DFT results

1. O₄SiTi (Cmmm), (001)-plane biaxial strain: +1%: PET-OMat-S (machine-learned potential) elastic strain energy 2.355 meV atom⁻¹, mean biaxial stress (tension positive) 3.988 GPa
2. O₄Sn₃Zn (I4mm): SevenNet-l3i5+D3(BJ) (machine-learned potential) (remark: doubtful: the cell is unstable against strain in DFT) bulk modulus 34 GPa
3. Fe₄LaSc (F4̄3m): PW91 magnetic moment per atom 1.2 μB per atom
4. S₃Se₃Sn₂Zr (P3m1): rev-vdW-DF2 volume per atom 24 A^3/atom
5. GeO₈Sn₃ (P2), under uniaxial strain of -1% in the [010] direction: PBEsol volume per atom 11 A^3/atom
6. Hg₃S₂Se (P3m1), at 2 gigapascals: PBE dilatation ΔV/V -3.779 %
7. Ti3Si (P42/n): r²SCAN calculated density 4.390 g/cm3, mean NN distance 2.565 Å, a-axis lattice constant 10.13 Å, c 5.066 Å, d_avg (Ti site to first-shell neighbours) 2.932 Å [observed: a = 10.206, c = 5.069 Å (Ti3P type)]
8. AgGaSSe (I2₁2₁2₁), constrained to the AgInSeS lattice: PBE computed lowest direct band-gap energy E_dir 0.268 eV [observed: AgGaSSe (alloy, I-42d): band gap 2.33 eV (nanostructure, UV-vis absorption edge extrapolation)]
9. BaHf₂O₆Sr (P4/mmm), under uniaxial strain of -1% in the [001] direction: r²SCAN mean lateral strain ε_lat 0.194 %
10. C (Fd3̄m): PET-OMat-S+D3(BJ) (machine-learned potential) volume per atom 6 A^3/atom [observed: volume 5.67 Å³/atom (313 K, diffraction)]
11. tetragonal PSn: PBE lowest optical phonon frequency at Γ (imaginary shown as negative) 188.9 cm-1
12. In2GaAs3 (I-4m2): PBEsol bulk modulus 59 GPa
13. AlGa₂InO₆ (R3), (0001)-plane biaxial strain: +1%: PW91 electron band mass 0.22 mₑ
14. C₅Si (P3m1), (0001)-plane biaxial strain: +1.5%: PBE+D3(BJ) electron band mass 0.43 mₑ
15. Hf₂KO₆Sc (P4/mmm): SevenNet-0 (machine-learned potential) lowest optical phonon frequency at Γ (imaginary shown as negative) -264.4 cm-1
16. La₂Lu₂O₉Y₂ (P3m1), +2.4% axial strain along [0001] at fixed cross-section: MACE-MPA-0 (machine-learned potential) elastic strain energy 4.146 meV atom⁻¹, uniaxial stress (tension positive) 3.804 GPa
17. Ruddlesden-Popper Fe₂O₆Sr₃ (I4/mmm), (110)-plane biaxial strain: -1.2%: PBE magnetic moment per atom 0.8 μB per atom
18. O₁₀Ti₂Zr₃ (I4/mmm), at 1.5 gigapascals: PBE dilatation ΔV/V -0.623 %
19. N₂OSi₂ (Cmc2₁), (010)-plane biaxial strain: -3%: PET-OMat-S (machine-learned potential) volume per atom 12 A^3/atom [observed: unstrained N2OSi2 (Cmc21): volume 11.76 Å³/atom (diffraction)]
20. MnFe2CoNi8 (Pmm2), -2.4% uniaxial strain along [010]: PET-OMat-S (machine-learned potential) elastic strain energy 2.991 meV atom⁻¹, uniaxial stress (tension positive) -3.496 GPa
21. AuPdSn₂ (P3̄m1), +1.5% axial strain along [0001] at fixed cross-section: PET-OMat-S (machine-learned potential) elastic strain energy 1.832 meV atom⁻¹, uniaxial stress (tension positive) 1.705 GPa
22. CuZr (Cm): r²SCAN formation energy per atom -0.2 eV/atom
23. Ga3ScO6 (R3): GFN1-xTB (tight binding) volume per atom 10 A^3/atom
24. AlGaP₂ (P4̄m2), constrained to the InAlP₂ lattice: LDA (VWN) electron band mass 0.09 mₑ
25. AgInPt₆ (P4/mmm), (110)-plane biaxial strain: +2%: PBEsol volume per atom 16 A^3/atom
26. La₂O₉V₂ (C2/m), at 7.5 gigapascals: PBEsol volume per atom 12 A^3/atom
27. AuMn₂NiSb₂ (P6̄2m): PET-OMat-S (machine-learned potential) volume per atom 19 A^3/atom
28. zincblende SZn, (111)-plane biaxial strain: -2%: PBE a-axis lattice constant 5.396 Å, calculated density 4.123 g/cm3, mean NN distance 2.332 Å, smallest first-neighbour distance of sulfur 2.332 Å, first-shell S bond distance (max.) 2.350 Å, perpendicular strain ε_⊥ along the (111) normal 1.245 % [observed: unstrained SZn (sphalerite, F-43m): density 4.079 g/cm³; unstrained SZn (β, F-43m): a = 5.409 Å (300 K)]
29. CuI₂P₂Ru₂ (F4̄3m), under uniaxial strain of -1% in the [111] direction: PBE near-Fermi-level density of states (DOS, window half-width ≈ 0.4 eV) 0.436 states/eV per atom, elastic strain energy 0.778 meV atom⁻¹
30. CO₂ (P6₃22): SevenNet-0 (machine-learned potential) volume per atom 9 A^3/atom [observed: CO2 (Pa-3): volume 14.82 Å³/atom (150 K, diffraction)]
31. TaMoW2 (F-43m): r²SCAN lowest optical phonon frequency at Γ (imaginary shown as negative) 171.5 cm-1
32. Bi₂KLiO₆ (R32), under uniaxial strain of -3% in the [11̄00] direction: PBEsol mean lateral strain ε_lat 0.858 %